Computed values

Q: What does PBE give for Ni2AlSb (space group Pmn2_1)?
A: The enthalpy of formation is -0.3 eV atom⁻¹.

When LaCuGa3 (I4mm) is measured, a = 4.284, c = 10.448 Å (293 K, diffraction).
Task: estimate the PBEsol result for LaCuGa3 (space group I4mm).
Answer: length of lattice vector a 4.249 Å and c 10.29 Å

In experiments on HfTiO4 (orthorhombic, Pbcn), the optical gap is 3.42 eV (film, annealed, indirect allowed transition, XPS Hf:Ti 0.38:0.62, optical absorption).
Task: estimate the SCAN result for the (0 1 0) surface of HfTiO4 (space group P2_1/m) (3.6 Å thick film) (remark: doubtful: the cells may differ in a second way, such as a distortion that only some of them made, so their differences needn't come from the stated change).
Answer: theoretical energy band gap 4.2 eV

Task: estimate the PBEsol result for the (10-10) surface of Ta2NbN3 (space group P-62c) (13.6 Å thick film) (remark: doubtful: it includes the strain energy of another functional's geometry).
Answer: γ_surf 3.3 J m-2